r2SCAN meta-GGA run on CaLu3N3 (Pm-3m, no. 221), no spin finished: bulk elastic modulus = 134 GPa
r2SCAN+rVV10 run on orthorhombic Sb2Se3 (Pnma, no. 62) finished: bulk elastic modulus = 27 GPa; vs experiment: bulk modulus = 30 GPa (powder, pressure-volume equation of state)
r2SCAN meta-GGA run on CaCO3 (P321, no. 150) finished: bulk elastic modulus = 83 GPa; vs experiment: CaCO3 (calcite, R-3c): bulk modulus = 76.8 GPa (isotropic polycrystalline average)
r2SCAN+rVV10 run on KAl(CO3)2 (R-3m, no. 166) finished: bulk elastic modulus = 80 GPa